Calculated properties

Crystal, Symmetry, Functional, Mean atomic volume [A^3/atom], expt.
K6TcAs3O, P63mc, r2SCAN, 29.5, -
fcc Fe, Fm-3m, r2SCAN, 12.1, volume = 11.89 Å³/atom (diffraction)